{"compound": "cubic cesium lead chloride", "system": "+3% uniaxial strain along [110], other dimensions held", "method": "DFT-PBEsol", "calculated VBM–CBM gap [eV]": 1.87}
{"compound": "KAlO2", "space_group": "P63/mmc", "method": "DFT-PBEsol", "volume [Å^3/atom]": 11.1, "experiment": "KAlO2 (Pbca): volume 14.35 Å³/atom (diffraction)"}